Simulation summary

Formula, Symmetry, Functional, Result, lab value
potassium monouranate, #139, hybrid DFT (HSE06), computed direct band gap 4.09 eV, -
Ba1 Cu1 Te3 Y1, #63, hybrid DFT (HSE06), computed direct band gap 1.52 eV; ρ_calc 5.91 g/cc; decomposition energy (negative if stable) -39 meV/atom, -
Ba2 Cu1 F2 Sb1, #194, hybrid DFT (HSE06), computed direct band gap 1.08 eV, -
Bi2 Cl1 Lu1 O4, #123, hybrid DFT (HSE06), computed direct band gap 2.84 eV; ρ_calc 8.74 g/cc, -
Br1 Po1 Sc1, #59, r2SCAN+D4, computed direct band gap 0.63 eV, -
Ag1 Li1 S1, #216, hybrid DFT (HSE06), computed direct band gap 1.55 eV; ρ_calc 4.54 g/cc; decomposition energy (negative if stable) 37 meV/atom, -
CsKLiGaF6, P4/nmm, hybrid DFT (HSE06), computed direct band gap 8.57 eV, -
C2 K1 N2 Na1, #166, hybrid DFT (HSE06), computed direct band gap 7.05 eV, -
CuPt-ordered InGaAs2, #160, hybrid DFT (HSE06), computed direct band gap 0.43 eV, "Ga0.5In0.5As (alloy, F-43m): band gap 0.81 eV"
Ba1 La2 S4, #122, hybrid DFT (HSE06), computed direct band gap 3.06 eV, -
In1 Li1 Po2, #122, hybrid DFT (HSE06), computed direct band gap 1.28 eV, -
Ge1 Li2 O6 W1, #146, hybrid DFT (HSE06), computed direct band gap 4.38 eV, -
Ga1 Li1 Si1 Te4, #82, hybrid DFT (HSE06), computed direct band gap 2.51 eV, -
K2 Li3 O4 Tl1, #2, hybrid DFT (HSE06), computed direct band gap 3.13 eV, -
Cs1 I3 V1, #221, hybrid DFT (HSE06), computed direct band gap 3.25 eV, -
Cu2 S3 Si1, #44, hybrid DFT (HSE06), computed direct band gap 1.23 eV; ρ_calc 3.91 g/cc; decomposition energy (negative if stable) 14 meV/atom, "Cu2 S3 Si1 (Cc): band gap 2.56 eV (powder); Cu2 S3 Si1 (wurtzite, P63mc): density 3.81 g/cm³ (300 K, high-temperature allotrope)"
SrAlSiH, P3m1, hybrid DFT (HSE06), computed direct band gap 1.74 eV; ρ_calc 3.14 g/cc; decomposition energy (negative if stable) -55 meV/atom, -
half-Heusler HfIrSb, -, hybrid DFT (HSE06), computed direct band gap 1.66 eV, -
Cr1 Rb2 Se2, #71, hybrid DFT (HSE06), computed direct band gap 2.69 eV, -
O6 Sb1 Sr2 Tl1, #146, hybrid DFT (HSE06), computed direct band gap 3.42 eV; ρ_calc 6.60 g/cc; decomposition energy (negative if stable) 26 meV/atom, -
potassium isocyanate, #46, hybrid DFT (HSE06), computed direct band gap 6.47 eV, -
ZrTi2S6, C2/m, hybrid DFT (HSE06), computed direct band gap 1.25 eV, -
As2 Sr1 Zn2, #164, hybrid DFT (HSE06), computed direct band gap 1.11 eV; ρ_calc 5.40 g/cc, -
Fe2 P1 Sc1, #225, hybrid DFT (HSE06), computed direct band gap 1.68 eV, -